Simulation summary

We ran PBEsol on cubic Al$_2$PdLi (Fm-3m, No. 225) and found that its minimum optical phonon frequency ω$_{min}$ at the Γ point (imaginary modes negative) is 197.2 cm-1.
We ran PBE on LiAgF2 (Pmn21) and found that its theoretical minimum direct band gap is 1.667 eV.
We ran r²SCAN on monoclinic FeMn$_2$Na$_6$O$_6$ (C2/c, No. 15) and found that its maximum spin magnetic moment on a single atom is 4.360 μ_B.
We ran PBE+U on trigonal MnSr$_3$Ge$_5$O$_{14}$ (P321, No. 150) and found that its magnetic moment per atom is 0.22 μB per atom.
When Ga2B2N3As (Pmm2) (at 1 GPa) is calculated with rVV10, the theoretical band-gap energy is 0.84 eV.
When AlInN2 (P-4m2) is calculated with GW (G₀W₀@PBEsol), the theoretical band-gap energy is 1.89 eV. Experimentally, Al0.5In0.5N (alloy, wurtzite, P63mc) has an optical gap of 2.56 eV (film, sputtered on sapphire, degenerate n-type 10^20-10^21 cm-3, Burstein-Moss shifted).
We ran r²SCAN on wurtzite CdSe (P63mc) and found that its C$_{33}$ is 81.66 GPa, its C$_{44}$ is 12.89 GPa, its Poisson's ratio ν$_H$ in the Hill approximation is 0.368, its v$_L$ (polycrystal) is 3.608 km s⁻¹, its polycrystalline shear wave velocity is 1.647 km s⁻¹ and its θ$_D$ from the mean sound velocity is 179.9 K. When it is measured, the C33 is 83.6 GPa (hexagonal, single crystal, constant electric field), the C44 is 13.17 GPa (hexagonal), the Poisson's ratio is 0.37, the longitudinal speed of sound is 3.68 km/s (polycrystal, 295 K, ultrasonic pulse-echo), the transverse speed of sound is 1.622 km/s (polycrystal, 295 K, ultrasonic pulse-echo) and the Debye temperature is 181 K.
When trigonal HfSi$_7$C$_8$ (P3m1, No. 156) is calculated with RPBE (remark: doubtful: it includes the strain energy of another functional's geometry), the E$_{form}$ is -0.18 eV/atom.
When 24R-silicon carbide (external pressure of 8 GPa) is calculated with PBE, the dilatation ΔV/V is -3.451 %.
When ordered In₀.₅Al₀.₂₅Ga₀.₂₅As (Pm, #6) is calculated with PET-OMat-S (machine-learned potential), the atomic volume is 26.5 Å3/atom.
We ran MACE-MPA-0 (machine-learned potential) on tetragonal Sc$_2$PBr$_3$ (P4/mmm, No. 123) and found that its minimum optical phonon frequency ω$_{min}$ at the Γ point (imaginary modes negative) is 34.12 cm-1.
We ran r²SCAN on Ca2TiPbO6 (P4/mmm) and found that its theoretical minimum direct band gap is 2.131 eV.
We ran PBE on ZrTi7N4 (Amm2) and found that its D(E) averaged from about 0.4 eV below to about 0.4 eV above E$_F$ is 0.534 states/eV per atom.
We ran PBE on rhombohedral germanium selenide (R3m, No. 160) and found that its theoretical band-gap energy is 0.53 eV. Measurements on GeSe (orthorhombic) find a band gap of 1.2 eV (approximate value).
We ran PBE on orthorhombic GeSi$_3$O$_8$ (Cmmm, No. 65) (uniaxial strain ε = -1.5% along [010]) and found that its distance from silicon to the furthest atom in its first coordination sphere is 1.837 angstrom and its ⟨ε$_⊥$⟩ is 0.134 %.
We ran PBEsol on MnIn2O4 (Fd-3m) and found that its maximum spin magnetic moment on a single atom is 3.921 μ_B.
When rhombohedral AlInCo$_4$Fe$_2$ (R-3m, No. 166) (biaxial ε$_∥$ = +1.2%, (0001) plane) is calculated with PBE, the maximum spin magnetic moment on a single atom is 2.783 μ_B, the total energy per atom referenced to zero strain is 3.896 meV/atom and the mean in-plane stress σ$_∥$ (positive = tensile) is 4.048 GPa.
We ran PBE on rhombohedral Ta$_2$LiNaO$_6$ (R3, No. 146) (remark: doubtful) and found that its CBM effective mass is 2.61 m₀.
When NaCl-type cesium bromide is calculated with PBE+D3(BJ), the static dielectric constant is 5.6. In the lab, CsBr (CsCl type, Pm-3m) shows a static permittivity of 6.51.
We ran PBEsol on hexagonal HfCs$_2$PCl (P-6m2, No. 187) and found that its theoretical band-gap energy is 0.00 eV.
We ran PBE on orthorhombic ZnCdNiFe (Pmm2, No. 25) and found that its atomic volume is 14.4 Å3/atom.
We ran rev-vdW-DF2 on TiMo2ReS8 (P-6m2) (+3% shear strain between [11-20] and [1-100]) and found that its nearest-neighbor distance averaged over all atoms is 2.404 angstrom, its min. Re–1NN distance is 2.385 angstrom and its distance from rhenium to the furthest atom in its first coordination sphere is 2.396 angstrom.
We ran r²SCAN on TaNbO4 (Cmmm) (at 5 GPa) and found that its D(E) averaged from about 0.2 eV below to about 0.2 eV above E$_F$ is 0.437 states/eV per atom.
We ran PBE on rhombohedral TiCd$_2$GeO$_6$ (R3, No. 146) (biaxial ε$_∥$ = +2%, (0001) plane) and found that its theoretical minimum direct band gap is 2.182 eV.